Simulation summary

Compound	Space group	System	Theory	Remark	Result	observed
CuGa2LiSe4	Pc	-	r²SCAN+rVV10	-	volume 22.2 Å³/atom	-
F7Mn2Mo	P1	-	the learned potential PET-OMATPES, at its own relaxed structure and not DFT's	-	volume in a learned potential, at its own relaxed structure 15.35 Å³ per atom; formation energy in a learned potential, at its own relaxed structures -2.706 eV per atom; energy above rivals in a learned potential, at its own relaxed structures 87 meV per atom	-
BiNi	Ibam	-	r²SCAN+rVV10	the magnetic order is undecided	largest atomic moment 0.42 μB; magnetisation 0.00 T; size of the spin polarisation at Fermi level 0.0 %; lead of parallel spins over the best other order -3 meV per magnetic atom	-
Ba2O6PbSn	Fm-3m	-	DFT-PBEsol	-	energy of formation -2.02 eV/atom	-
SSiZr	P4/nmm	-	r²SCAN+rVV10	-	density 4.94 g/cm³; energy above competing phases -118 meV/atom; cohesive energy 6.02 eV/atom; states at Fermi level 0.12 per eV per atom	density 4.96 g/cm³ (tetragonal, calculated from X-ray cell)
La2LiO6Ru	P42/n	-	DFT-r2SCAN	-	net moment 0.00 μB/atom	-
Na4O4Si	Cmcm	-	DFT-r2SCAN	-	volume 12.7 Å³/atom	Na4O4Si (P-1): volume 12.71 Å³/atom (diffraction)
ZnThWO6	Cm	-	DFT-r2SCAN	-	energy of formation -2.72 eV/atom	-
Mn2RbScTe4	Fmm2	-	r²SCAN+rVV10	-	net moment 0.00 μB/atom	-
inverse Heusler CoFe2Ga	-	-	DFT-r2SCAN	-	bulk modulus 172 GPa	-
ordered Cs0.5Na0.5Te	P63/mmc	-	r²SCAN+rVV10	-	net moment 0.00 μB/atom	-
MnO	F-43m	double counting: following, kelvin: 600	PBEsol+DMFT at 600 K, paramagnetic	-	paramagnet's gap by DMFT 2.1 eV; paramagnet's largest lasting local moment along one axis by DMFT 4.8 μB; largest instantaneous local moment along one axis by DMFT 4.81 μB	MnO (Fm-3m): band gap 3.7 eV
HfNbNi4Si4	P4/mmm	-	DFT-r2SCAN	-	bulk modulus 198 GPa	-
F6LuMn	C2/c	-	r²SCAN+U	the magnetic order is undecided	net moment 0.50 μB/atom	-
cubic perovskite F3HgRb	Pm-3m	-	DFT-r2SCAN	-	density 6.09 g/cm³; energy above competing phases 11 meV/atom; cohesive energy 2.93 eV/atom	-
Ir2La3Li3O12	P1	-	DFT-r2SCAN	-	computed least direct gap 0.76 eV	-
CoGeTh	Pnma	-	DFT-r2SCAN	-	net moment 0.32 μB/atom	-
AlHSe	C2	-	r²SCAN+rVV10	-	computed least direct gap 3.20 eV	-
LaNiAs	P-6m2	-	DFT-r2SCAN	-	energy of formation -1.16 eV/atom	-
Rb7Br9	Pccm	-	r²SCAN+rVV10	-	energy of formation -1.74 eV/atom	-
I6LaTh	Pm	-	r²SCAN+rVV10	-	volume 37.8 Å³/atom	-
Ge2NiPd	Pmc21	-	DFT-r2SCAN	-	bulk modulus 143 GPa	-
Al3Ga3Ti3Zn	Amm2	-	DFT-r2SCAN	-	bulk modulus 118 GPa	-
TlCaBiF6	P-6	-	DFT-HSE06	-	energy of formation -2.81 eV/atom	-